Simulation summary

Formula; Space group; System; measured; Method; Remark; Result
Ba2InNbO6; Fm-3m; -; -; DFT-r2SCAN; -; "density 6.70 g/cm³; energy above competing phases -61 meV/atom; cohesive energy 5.90 eV/atom"
RhNiCr; #51; -; -; DFT-r2SCAN; -; "density 9.45 g/cm³; energy above competing phases 38 meV/atom; cohesive energy 4.59 eV/atom; states at Fermi level 1.03 per eV per atom"
U₂N₂Se; #164; -; -; DFT-r2SCAN; -; magnetic moment 0.0 μB/atom
AgTi₄; #139; NSP calculation; -; DFT-r2SCAN; -; "density 5.79 g/cm³; cohesive energy 4.30 eV/atom; states at Fermi level 1.40 per eV per atom"
VMn₂Se₃; #160; -; -; DFT-HSE06; -; calculated least direct gap 2.53 eV
Tl3CrCl5; C2/c; -; -; r²SCAN+U+rVV10; -; "density 5.78 g/cm³; energy above competing phases 32 meV/atom"
Re₂NaO₆; #123; -; -; DFT-PBEsol; -; volume 12 Å³/atom
LiSc2AuSn2; I-42d; -; -; DFT-r2SCAN; -; volume 22 Å³/atom
(100)-oriented Rh₈Ta₃Hf₃B₆ surface; #221; alternate slab termination; -; DFT-r2SCAN; perhaps lowered by a distortion; surface energy 1.0 J/m2
cesium hexabromoselenate(IV); #225; -; -; r²SCAN+rVV10; -; magnetic moment 0.0 μB/atom
LuTlTe₂; #166; -; -; DD-r²SCANH with spin-orbit coupling; -; excess of the least direct gap over the band gap by DD-r2SCANH 0.98 eV
Ba2YMoO6; Immm; -; -; r²SCAN+U; -; magnetic moment 0.0 μB/atom
FeVO4; I41md; -; FeVO4 (Cmcm): volume = 11.86 Å³/atom (diffraction); r²SCAN+U; -; volume 10 Å³/atom
bismuth oxysulphide; #58; -; -; optB86b-vdW; -; magnetic moment 0.0 μB/atom
TlGaSe₂O₈; #150; -; -; DFT-r2SCAN; -; electronic permittivity by r2SCAN 3.14
BaSi₃P₂S₄; #15; -; -; DFT-HSE06; -; calculated band gap 3.0 eV
Cs₂NiC₃N₃; #82; -; -; DFT-r2SCAN; -; "density 2.52 g/cm³; energy above competing phases 47 meV/atom; cohesive energy 5.08 eV/atom"
Fe₃P₂O₈F₂; #5; -; -; r²SCAN+U; -; "largest atomic moment 3.96 μB; magnetisation 0.00 T; lead of parallel spins over the best other order -26 meV per magnetic atom"
antifluorite potassium bromoplatinate; -; -; formation enthalpy = -1040 kJ/mol, or -1.198 eV/atom (single crystal, 298 K); DFT-PBE; -; formation energy -1.0 eV/atom
Pd₁₅P₂; #148; -; -; DFT-r2SCAN; -; energy given off on taking up solid S 1.08 eV per atom
Fe₂Mn₂ThSi₄; #99; -; -; DFT-r2SCAN; -; calculated band gap 0.0 eV
OsScSr₂O₆; #87; -; -; DFT-HSE06; -; calculated least direct gap 2.19 eV
Tc3Ge3As4; Im-3m; -; -; r²SCAN+rVV10; -; formation energy -0.2 eV/atom
Rb2S; P-62m; -; -; DFT-HSE06; -; calculated least direct gap 2.85 eV